Formula & Space group & Case & experimental value & Theory & Remark & Atomic volume [Å³ per atom] \\
\hline
Pb2Zr3O8 & C2/m & - & - & HSE & - & 16 \\
Sr3Bi2O4Te2 & R-3m & - & - & r2SCAN+D4 & - & 22 \\
Cu3Ti-type Cu3Sn & - & - & volume 14.05 Å³/atom (diffraction) & GGA-PBEsol & - & 14 \\
Bi6S2Te7 & C2/m & - & - & PET-MAD-S 1.6 (machine-learned potential) & - & 34 \\
AgCd2MgTe4 & Ama2 & - & - & PET-MAD-S 1.6 (machine-learned potential) & - & 34 \\
Co2MoNiSi5 & Cm & +0.5% strain applied along the [001] axis & - & GGA-PBEsol & - & 13 \\
Hg2S3Zn & Cc & - & - & SevenNet-0 (machine-learned potential) & - & 25 \\
C10H10Br4N2Pt & C2/m & - & - & r2SCAN+D3(BJ) & - & 12 \\
C4H7N3Te2 & P21/c & - & - & rVV10 & doubtful: the cells may differ in a second way, such as a distortion that only some of them made, so their differences needn't come from the stated change & 13 \\
GeSi3TiZr & C2 & +3.6% strain applied along the [001] axis & - & LDA & - & 15 \\
Au2Co3Mn2NNi & Fmm2 & - & - & MACE-MPA-0 (machine-learned potential) & - & 12 \\
roquesite (CuInS2) & - & - & volume 21.22 Å³/atom (diffraction) & BEEF-vdW & - & 22 \\